Computed values

When GaAl2N3 (P3m1) (+3% biaxial strain in the (0001) plane) is calculated with GW (G₀W₀@LDA), the computed lowest direct bandgap is 3.838 eV. Experimentally, GaAl2N3 (alloy, P63mc) has a band gap of 4.87 eV (film, optical transmittance and reflectance). We ran HSEsol on CdZnSSe (Pmm2, No. 25) (lattice fixed to that of PbZnSSe) and found that its computed lowest direct bandgap is 1.225 eV. In experiments on Cd0.5Zn0.5S0.5Se0.5 (wurtzite, P63mc), the band gap is 2.45 eV (film, 300 K, optical transmission). We ran DFT-HSE06 on Zn$_{2}$GeHfO$_{6}$ (R3, No. 146) (biaxially strained by +1.6% in the (0001) plane, cell otherwise fixed) and found that its computed lowest direct bandgap is 4.491 eV. We ran DFT-r2SCAN on a 2D slab of ordered W$_{0.5}$Mo$_{0.5}$Se$_{2}$ (remark: doubtful: the gap is so narrow that the bands may be crossed or inverted) and found that its computed lowest direct bandgap is 0.102 eV.